Calculated properties

compound, symmetry, system, method, mean atomic volume [Å³ per atom], expt.
Sb4S4I3Cl, Cm, -, r2SCAN+D3(BJ), 30, -
Ti3Zn2Cd, Cmmm, -, r2SCAN, 16, -
brownmillerite Sr2In2O5, Ima2, +2% uniaxial strain along [001], PET-OMAD-S (machine-learned potential), 16, unstrained Sr2In2O5 (Ima2): volume = 15.46 Å³/atom (diffraction)
Cs2PbBrI3, Immm, biaxially strained by +1.6% in the (001) plane, r2SCAN, 53, -
HfSc2Au, P4/mmm, -, r2SCAN, 21, -
hexagonal-diamond Ge, P63/mmc, biaxially strained by +1.2% in the (11-20) plane, Tersoff (force field), 23, "unstrained Ge (Fd-3m): volume = 22.64 Å³/atom (298 K, diffraction)"
Fe2BiSbO8, Immm, "ε_[100] = +2.4%, uniaxial", HSE06, 12, -
SrPb2O2I2, C2/m, +3% biaxial strain in the (001) plane, r2SCAN+rVV10, 29, -
Li3PO4, I-42m, -, optB86b-vdW, 10, Li3PO4 (Pnma): volume = 9.89 Å³/atom (diffraction)
BaCa3Pd, Pm-3m, -, SCAN+rVV10, 39, -
Ta3VNb2Ru2, Fmmm, -, HSE06, 16, -
ordered Sn0.75Ge0.25O2, P-4m2, -, rigid-ion Morse (force field), 12, -